Crystal & Symmetry & Case & Theory & Remark & Result & expt. \\
\hline
Na₄MgGe₂Se₆ & #5 & - & evGW0@r2SCAN & - & calculated widest gap near the Fermi level 3.695 eV; calculated gap between filled and empty levels 3.695 eV & band gap 2.53 eV \\
ZnBF₅ & #15 & - & RS-DDH & - & calculated widest gap near the Fermi level 11.56 eV; calculated gap between filled and empty levels 11.56 eV & - \\
ordered Mg₀.₂₅Cd₀.₇₅Te & #121 & - & PBE0 & - & calculated widest gap near the Fermi level 2.507 eV; calculated gap between filled and empty levels 2.507 eV & - \\
KH₃Cu₂Se₂O₁₀ & #12 & neutral vacancy on the Cu sublattice (V_{Cu}), 36-atom host supercell & OFR2 & - & calculated widest gap near the Fermi level 1.982 eV; calculated gap between filled and empty levels 0.072 eV & - \\
strontium copper oxide SrCu2O2 & I41/amd, No. 141 & substitutional boron impurity at the copper site, 1 of 12 replaced & HSE06 & - & calculated widest gap near the Fermi level 2.165 eV; calculated gap between filled and empty levels 2.165 eV & undoped SrCu2O2 (I41/amd): band gap 3.3 eV \\
strontium metasilicate & #221 & Ca-on-Sr substitution (Ca_{Sr}), substituted fraction x = 1/8 & HSE06 & - & calculated widest gap near the Fermi level 4.974 eV; calculated gap between filled and empty levels 4.974 eV & - \\
ordered Mg₀.₂₅Cd₀.₇₅S₀.₇₅Te₀.₂₅ & #8 & neutral vacancy on the Cd sublattice (V_{Cd}) (site 4 of 6), 32-atom host supercell & HSE06 & - & calculated widest gap near the Fermi level 1.925 eV; calculated gap between filled and empty levels 1.925 eV & - \\
Y₃AlC & #221 & Hg-on-Al substitution (Hg_{Al}), substituted fraction x = 1/8 & r2SCAN0 & doubtful & calculated widest gap near the Fermi level 0.380 eV; calculated gap between filled and empty levels 0.380 eV; net spin moment of the cell 5 μB & - \\
Ti2HgCl4 & P-1 & S substituting for Cl (site 2 of 2), 1 in 16 & HSE06+D3(BJ) & doubtful: the cells may be in different spin or electronic states, so their differences needn't come from the stated change & calculated widest gap near the Fermi level 1.184 eV; calculated gap between filled and empty levels 1.184 eV & - \\
orthorhombic PVO₄ & #63 & - & HSE06 & not the ground state & calculated widest gap near the Fermi level 2.894 eV; calculated gap between filled and empty levels 2.894 eV; largest spin moment on one atom 1.886 μB & ordered moment 0.8 μB (for V, at 2 K, by neutron diffraction, on a powder) \\
ecandrewsite (zinc metatitanate) & - & Re-on-Zn substitution (Re_{Zn}), substituted fraction x = 1/8 & WC & - & calculated widest gap near the Fermi level 1.830 eV; calculated gap between filled and empty levels 0.000 eV & undoped ZnTiO3 (R-3): band gap 3.1 eV \\
ordered In₀.₂₅Al₀.₇₅As₀.₁₂₅Sb₀.₈₇₅ & #156 & P-on-Sb substitution (P_{Sb}) (site 6 of 7), substituted fraction x = 1/28 & r2SCAN & - & calculated widest gap near the Fermi level 0.380 eV; calculated gap between filled and empty levels 0.380 eV & - \\
β-cristobalite SiO2 & I-42d & Ir substituting for Si, 25% Ir & HSE06 & - & calculated widest gap near the Fermi level 2.192 eV; calculated gap between filled and empty levels 2.192 eV; net spin moment of the cell 1 μB; largest spin moment on one atom 0.507 μB & undoped SiO2 (phase not stated): band gap 9.0 eV (300 K) \\
α-Ga2O3 & R-3c & - & HSE06 & - & calculated widest gap near the Fermi level 4.646 eV; calculated gap between filled and empty levels 4.646 eV & band gap 5.1 eV (α, corundum) \\
ordered Mg₀.₄Zn₀.₆S₀.₂Se₀.₈ & #160 & neutral vacancy on the Mg sublattice (V_{Mg}) (site 2 of 2), 40-atom host supercell & DD-r2SCANH & - & calculated widest gap near the Fermi level 2.031 eV; calculated gap between filled and empty levels 0.428 eV; net spin moment of the cell 2 μB; largest spin moment on one atom 0.360 μB & - \\
Na₃BrI₂ & #71 & - & HSE06 & - & calculated widest gap near the Fermi level 4.610 eV; calculated gap between filled and empty levels 4.610 eV & - \\
ordered MoSSe₀.₅Te₀.₅ & - & two-dimensional structure & r2SCAN & - & calculated widest gap near the Fermi level 1.496 eV; calculated gap between filled and empty levels 1.496 eV & - \\
Al4PAsSb2 & I-4 & neutral Sb vacancy (site 2 of 2), 40-atom cell & TASK & - & calculated widest gap near the Fermi level 1.096 eV; calculated gap between filled and empty levels 0.000 eV & - \\
alpha-quartz germania & - & Cd-on-Ge substitution (Cd_{Ge}), x_Cd = 16.7% & CAM-B3LYP & doubtful & calculated widest gap near the Fermi level 4.778 eV & undoped GeO2 (hexagonal, quartz type, P3121): band gap 6.6 eV \\
Sc₄In₂AlN₇ & #8 & neutral vacancy on the Sc sublattice (V_{Sc}) (site 4 of 4), 42-atom host supercell & LDA & - & calculated widest gap near the Fermi level 1.229 eV; calculated gap between filled and empty levels 0.000 eV & - \\
SrV₂O₅ & #11 & neutral vacancy on the O sublattice (v_{O}) (next to 3 V), 32-atom host supercell & r2SCAN+D3(BJ)-ATM & - & calculated widest gap near the Fermi level 0.940 eV; calculated gap between filled and empty levels 0.940 eV & - \\
ordered ZnS₀.₅Se₀.₅ & #8 & neutral vacancy on the Se sublattice (V_{Se}) (site 2 of 4), 32-atom host supercell & TPSSh & - & calculated widest gap near the Fermi level 2.459 eV; calculated gap between filled and empty levels 2.459 eV & - \\
SrGa₂B₂O₇ & #63 & - & HSE06 & - & calculated widest gap near the Fermi level 5.974 eV; calculated gap between filled and empty levels 5.974 eV & - \\
PdCuGaO₄ & #74 & Co-on-Pd substitution (Co_{Pd}), substituted fraction x = 1/4 & HSE06 & - & calculated widest gap near the Fermi level 0.336 eV; calculated gap between filled and empty levels 0.336 eV; net spin moment of the cell 1 μB; largest spin moment on one atom 0.471 μB & - \\
chalcopyrite CuBSe₂ & #122 & Cr-on-Cu substitution (Cr_{Cu}), substituted fraction x = 1/8 & HSE06 & - & calculated widest gap near the Fermi level 1.644 eV; calculated gap between filled and empty levels 1.644 eV; net spin moment of the cell 5 μB; largest spin moment on one atom 4.070 μB & - \\
Pb₂SnSe₂Te & #156 & - & WC & - & calculated widest gap near the Fermi level 0.303 eV; calculated gap between filled and empty levels 0.303 eV & - \\
K2MgH4Cr2O10 & P-1 & As substituting for O (site 3 of 5), 1 in 20 & PBE0 & doubtful & calculated widest gap near the Fermi level 2.178 eV & - \\
SnZnO₂ & #2 & - & HSE06 & - & calculated widest gap near the Fermi level 2.494 eV; calculated gap between filled and empty levels 2.494 eV & - \\
GaAl₂N₃ & #12 & O-on-N substitution (O_{N}) (site 1 of 4), substituted fraction x = 1/18 & HSE06 & - & calculated widest gap near the Fermi level 4.082 eV; calculated gap between filled and empty levels 0.000 eV & GaAl2N3 (alloy, P63mc): band gap 4.87 eV (film, optical transmittance and reflectance) \\
Tl2SeBr6 & I4/m & neutral Se-on-Br antisite (site 1 of 2), 36-atom cell & WC & - & calculated widest gap near the Fermi level 1.339 eV; calculated gap between filled and empty levels 0.000 eV & - \\
Ga₆PAs₄Sb & #8 & - & HISS & - & calculated widest gap near the Fermi level 1.158 eV; calculated gap between filled and empty levels 1.158 eV & - \\
silver hydrogen phosphate & #151 & Li-on-Ag substitution (Li_{Ag}) (5-fold site), substituted fraction x = 1/6 & HSE06 & - & calculated widest gap near the Fermi level 3.081 eV; calculated gap between filled and empty levels 3.081 eV & - \\